{"formula": "rock salt CaSe", "sg": "Fm3̄m, no. 225", "xc": "r2SCAN, harmonic", "min ω_opt(Γ) (r2SCAN, < 0 if imaginary) [cm⁻¹]": 180, "highest q = 0 phonon frequency from the analytic part of the r2SCAN dynamical matrix [cm⁻¹]": 180, "softest cell-doubling zone-boundary phonon in r2SCAN (imaginary frequencies given as negative) [cm⁻¹]": 86, "max. imag. phonon freq. (r2SCAN, listed as negative, 0 if none) [cm⁻¹]": 0, "highest phonon frequency calculated with r2SCAN [cm⁻¹]": 265, "r²SCAN mean phonon frequency [cm⁻¹]": 152, "experimental value": "highest zone-centre phonon 168 cm⁻¹ (single crystal, infrared reflection)"}
{"formula": "RhRuTc₆Y₄", "sg": "P3̄m1, no. 164", "xc": "r2SCAN", "formation enthalpy [eV/atom]": -0.31}
{"formula": "Ge2Te3", "sg": "C2", "xc": "r2SCAN+rVV10", "K0 [GPa]": 17}
{"formula": "Ag₂SiO₃", "sg": "P2₁/c, no. 14", "xc": "r2SCAN", "atomic volume [Å³ per atom]": 13.4, "experimental value": "Ag2SiO3 (P212121): volume 13.35 Å³/atom (diffraction)"}
{"formula": "Ge₄SeS₃", "sg": "P1̄, no. 2", "xc": "r2SCAN+D4", "K0 [GPa]": 27}
{"formula": "NiMg₃O₄", "sg": "I4/mmm, no. 139", "xc": "r2SCAN+U+rVV10", "theoretical density [g cm⁻³]": 4.43, "energy relative to the most stable decomposition products [meV atom⁻¹]": -4}
{"formula": "In₃Mg₃Pb₃Na₂KSe₁₂", "sg": "I222, no. 23", "xc": "r2SCAN", "magnetic moment [μ_B/atom]": 0.00}
{"formula": "In₂Cu₂Pd₅", "sg": "P4₂/mnm, no. 136", "xc": "r2SCAN", "K0 [GPa]": 157}
{"formula": "CuTa₅Ge₂", "sg": "I4/mcm, no. 140", "xc": "r2SCAN", "calculated energy band gap [eV]": 0.00}
{"formula": "SnHfZn₂N₄", "sg": "Pc, no. 7", "xc": "PBEsol", "magnetic moment [μ_B/atom]": 0.00}
{"formula": "AlTeI", "sg": "Pbca, no. 61", "xc": "HSE06", "formation enthalpy [eV/atom]": -0.70}
{"formula": "Ta₂ZrMg₅N₈", "sg": "P1, no. 1", "xc": "Meep, on r2SCAN with the gap of HSE06", "WGP ER (λ = 193 nm) [dB]": 39.6, "optical transmission through the wire-grid polarizer (WGP) at 193 nm [%]": 28}
{"formula": "InIrRuZr", "sg": "F4̄3m, no. 216", "xc": "r2SCAN+rVV10", "atomic volume [Å³ per atom]": 16.7}
{"formula": "ZnLi₂GeSe₄", "sg": "I4̄, no. 82", "xc": "PBEsol", "formation enthalpy [eV/atom]": -0.76}
{"formula": "FeMnB", "sg": "C2/m, no. 12", "xc": "r2SCAN", "K0 [GPa]": 181}
{"formula": "omega-Zr", "sg": "P6/mmm, no. 191", "case": "(213̄0) face", "xc": "r2SCAN+D4", "surface energy [J m-2]": 2.03, "experimental value": "Zr (α (hcp), P63/mmc): mean surface energy 1.9 J/m²"}
{"formula": "AgZn2InTe4", "sg": "I-42m", "case": "temperature: 900, bands: hse06, carriers: electrons, doping: 19", "xc": "r2SCAN's bands fitted to HSE06's (with spin-orbit coupling)", "band gap used in the calculation (HSE06 with spin-orbit coupling) [eV]": 1.27}
{"formula": "IrYH₆", "sg": "F4̄3m, no. 216", "xc": "r2SCAN", "magnetic moment [μ_B/atom]": 0.00}
{"formula": "Zn₃Li₅NaS₆", "sg": "P31m, no. 157", "xc": "r2SCAN", "formation enthalpy [eV/atom]": -1.26}
{"formula": "Ga₁₄Au₈K", "sg": "P3̄m1, no. 164", "case": "(0001) face, another cut", "xc": "r2SCAN+rVV10", "surface energy [J m-2]": 0.65}
{"formula": "Th₄TiGe₄MoN₁₄", "sg": "Cm, no. 8", "xc": "HSE06", "magnetic moment [μ_B/atom]": 0.00}
{"formula": "geikielite (TiMgO₃)", "sg": "R3̄, no. 148", "xc": "r2SCAN+U", "calculated energy band gap [eV]": 4.16, "experimental value": "band gap 3.7 eV (298 K)"}
{"formula": "CeCmO4", "sg": "P4/mmm", "xc": "r2SCAN", "formation enthalpy [eV/atom]": -3.36}
{"formula": "CaGeAs₂", "sg": "I4̄2d, no. 122", "xc": "r2SCAN", "calculated energy band gap [eV]": 0.75}